DFT results

PBE predicts that gold indium antimonide (AuIn8Sb) in No. 21 has a volume of 27.6 Å³/atom.
SevenNet-0 (machine-learned potential) predicts that L12 InAg3 has a shear modulus (Hill average) of 11.79 GPa, a Young's modulus (Hill average) of 33.69 GPa, an elastic constant C11 of 93.07 GPa, an elastic constant C12 of 72.27 GPa, an elastic constant C44 of 12.81 GPa and a Poisson's ratio (Hill average) of 0.429. In experiments on InAg3 (alloy, P63/mmc), the Young's modulus is 82.3 GPa (303 K, nanoindentation).